First-principles data

Mn3Pa2O8 [C2/m]
functional: hybrid DFT (HSE06)
max abs(m) in Mn atomic spheres: 4.25 μ_B

perovskite TiLaO3 [Pnma]
functional: hybrid DFT (HSE06)
max abs(m) in Ti atomic spheres: 0.65 μ_B
experimental value: ordered moment 0.57 μB (orthorhombic perovskite, GdFeO3-type, for Ti, neutron powder diffraction)

Os2Y5O12 [C2/m]
functional: hybrid DFT (HSE06)
max abs(m) in Os atomic spheres: 0.76 μ_B
max abs(m) in O atomic spheres: 0.12 μ_B

CaMn2O4 [Cmcm]
functional: hybrid DFT (HSE06)
max abs(m) in Mn atomic spheres: 3.30 μ_B
max abs(m) in O atomic spheres: 0.11 μ_B
experimental value: CaMn2O4 (orthorhombic, Pbcm): ordered moment 3.6 μB (for Mn, 4.2 K)

VEuLiF6 [C2/c]
functional: hybrid DFT (HSE06)
max abs(m) in Eu atomic spheres: 6.65 μ_B
max abs(m) in V atomic spheres: 1.66 μ_B

CaCu2F11 [I4/mcm]
functional: hybrid DFT (HSE06)
max abs(m) in F atomic spheres: 0.50 μ_B
max abs(m) in Cu atomic spheres: 0.29 μ_B

K2HgUCl6 [R3]
functional: hybrid DFT (HSE06)
max abs(m) in U atomic spheres: 1.87 μ_B

Mo2ScCaO8 [I-4]
functional: hybrid DFT (HSE06)
max abs(m) in Mo atomic spheres: 0.45 μ_B

NiCu2PS4 [I-4]
functional: hybrid DFT (HSE06)
max abs(m) in Ni atomic spheres: 0.88 μ_B

UFr2F7 [C2/c]
functional: hybrid DFT (HSE06)
max abs(m) in U atomic spheres: 0.87 μ_B

Co2PaOsO8 [Cmmm]
functional: hybrid DFT (HSE06)
max abs(m) in Co atomic spheres: 2.55 μ_B
max abs(m) in Os atomic spheres: 0.39 μ_B

UCaNaCl6 [P-31c]
functional: hybrid DFT (HSE06)
max abs(m) in U atomic spheres: 2.72 μ_B

CrTlF4 [C2/c]
functional: hybrid DFT (HSE06)
max abs(m) in Cr atomic spheres: 2.40 μ_B

MoYO4 [C2/c]
functional: hybrid DFT (HSE06)
max abs(m) in Mo atomic spheres: 0.47 μ_B

CdI2-type TiCl2 [P-3m1]
functional: hybrid DFT (HSE06)
max abs(m) in Ti atomic spheres: 1.54 μ_B

MnKPO4 [P-1]
functional: hybrid DFT (HSE06)
max abs(m) in Mn atomic spheres: 4.14 μ_B

Mn3MgBr8 [R-3m]
functional: hybrid DFT (HSE06)
max abs(m) in Mn atomic spheres: 4.57 μ_B

SrCu2BS4 [I-42m]
functional: hybrid DFT (HSE06)
max abs(m) in Cu atomic spheres: 0.23 μ_B

LiFeW2O8 [C2/c]
functional: hybrid DFT (HSE06)
max abs(m) in Fe atomic spheres: 4.04 μ_B
max abs(m) in O atomic spheres: 0.10 μ_B
experimental value: ordered moment 4.2 μB (for Fe, give or take 0.1, the amplitude of a nearly circular cycloid, at 5 K, by neutron diffraction, on a powder)

Fe2Li3O6 [C2/m]
functional: hybrid DFT (HSE06)
max abs(m) in Fe atomic spheres: 3.07 μ_B

Tl2MnSnF6 [R-3]
functional: hybrid DFT (HSE06)
max abs(m) in Mn atomic spheres: 4.27 μ_B

YbMo6Se8 [R-3]
functional: hybrid DFT (HSE06)
max abs(m) in Mo atomic spheres: 0.16 μ_B

NaVS2O8 [C2/m]
functional: hybrid DFT (HSE06)
max abs(m) in V atomic spheres: 1.57 μ_B

Sr2U2O7 [Imma]
functional: hybrid DFT (HSE06)
max abs(m) in U atomic spheres: 0.87 μ_B